r2SCAN meta-GGA run on ZnHgCd2SeS3 [Pmm2] finished: E_form = -0.68 eV/atom
HSE06 hybrid DFT run on MoCa2O5 [C2], at 9 GPa finished: min. optical phonon freq. at Γ (imag. as negative) = 162.9 cm⁻¹
GAM run on Pt3Ge2 [P-3m1] finished: volume per atom = 17.7 Å3/atom; vs measured: Pt3Ge2 (Pnma): volume 15.83 Å³/atom (diffraction)
DFT (PBEsol) run on Ti2TaN3 [Amm2] finished: compression modulus = 297 GPa